Simulation summary

formula	symmetry	system	measured	functional	remark	result
Ge2 N4 Sn1	R3m	-	-	GGA-PBEsol	-	ρ_calc 6.857 g/cm3; ⟨dNN⟩ 1.982 Å; a-axis length 6.006 Å; unit-cell edge length c 14.88 Å; avg. distance from Sn to its 4 NNs 2.079 Å
HfSiSe	Pmmn	neutral Se interstitial, under -1% of biaxial strain in the (100) plane, 24-atom cell, from the pure elements	-	PET-OMat-S (machine-learned potential)	-	ΔEf 5.64 eV
Ga1 Se1 Te1 Tl1	R3m	two-dimensional (2D) nanosheet, 3-layer-thick film	-	r²SCAN+D3(BJ)	doubtful	IP 3.80 eV
indium gallium selenide (InGa7Se8)	P1	neutral Ga vacancy (site 2 of 7), 32-site supercell, all Δμ = 0 relative to the elemental phases	-	PBE+D4	doubtful: it includes the strain energy of another functional's geometry	ΔEf 1.97 eV
CdH2O2	P-3m1	sheet, 4 layers	-	r²SCAN	doubtful	direction-averaged hole mass mh (harmonic mean) 1.063 mₑ
bismuth iron ruthenium oxide (Bi2FeRuO6)	R3	-	-	GGA-PBEsol	-	net magnetic moment μ 0.40 Bohr magnetons per atom
Al4 As1 Sb3	P-43m	-	-	WC	-	direction-averaged hole mass mh (harmonic mean) 0.175 mₑ
SiGe	P1	neutral Ge vacancy (site 2 of 5), 30-atom cell, Ge-rich	-	GGA-PBEsol	doubtful: a label or description may not fit the structure that was computed	ΔEf 2.73 eV
Ge1 Mg1 O6 Sn1 Zn1	R3	-	-	r²SCAN	doubtful: it includes the strain energy of another functional's geometry	MgZnGe2O6–MgZnSn2O6 mixing energy (R3 endmembers as reference) 9.046 meV atom⁻¹
SnGe2SiO8	C2/m	neutral Sn-on-Ge antisite, 36-atom cell	-	HSE06@PBE	-	computed widest gap in the density of states around EF 4.320 eV; computed energy gap between occupied and unoccupied states 4.320 eV
Pb2 S1 Se1(110)	P4mm	9.2 Å thick	bulk PbS0.5Se0.5 (alloy, Fm-3m): band gap 0.33 eV (300 K)	HSE	-	computed band gap 1.34 eV
SnGe	F-43m	-	-	PET-OMAD-S (machine-learned potential)	-	ΘD (elastic) 230.0 K
indium aluminum antimonide (InAl4Sb5)	Imm2	-	-	GGA-PBE	-	computed smallest valence-to-conduction band gap at the same k-point 0.795 eV
Hg3 S2 Se1	I-4m2	-	-	GGA-PBEsol	-	cell volume per atom 26.6 Å³ per atom
In4 S2 Se1 Te1	Pm	-	-	r²SCAN+D4	doubtful: it includes the strain energy of another functional's geometry	enthalpy of formation -0.63 eV/atom
S3 Se1 Sn2	Pm	two-dimensional (2D) nanosheet, 1 monolayer	-	HSE06@PBE	doubtful	IP 6.92 eV
rhodium silicide (Rh3Si2)	P-3m1	neutral Rh vacancy (11-fold site), 30-atom supercell at -1% (0001) epitaxial strain	-	rev-vdW-DF2	-	near-Fermi-level density of states (DOS, window half-width ≈ 0.4 eV) 0.280 states/eV per atom
yttrium scandium aluminum nitride (Y2Sc2AlN5)	R3m	O substituting for N (next to 6 Y), 1 out of 15	-	GGA-PBEsol	doubtful	ΔE_sub -3.21 eV
alpha-silver aluminate	-	-	band gap 3.2 eV (3-layer polytype, powder, diffuse reflectance)	HSE06@PBE	-	computed band gap 2.82 eV
palladium calcium selenide (Pd5CaSe)	P4/mmm	Al substituting for Ca, 1 out of 4	-	PET-OMat-S (machine-learned potential)	-	ΔE_sub -0.14 eV
SnSSe	P2/m	sheet, 2 layers	-	PBE+D3(BJ)	-	electron affinity 5.30 eV
titanium niobium silicide (TiNbSi4)	F222	(110)-oriented surface, 4.1 Å thick	-	LDA	doubtful: it includes the strain energy of another functional's geometry	surface energy 2.24 J/m2
WMo2S3Se3	Cm	sheet, 2 layers	-	rev-vdW-DF2	doubtful	IP 5.00 eV
FeSi-type cobalt monogermanide(001)	-	9.3 Å thick	-	GGA-PBE	doubtful	surface energy 1.26 J/m2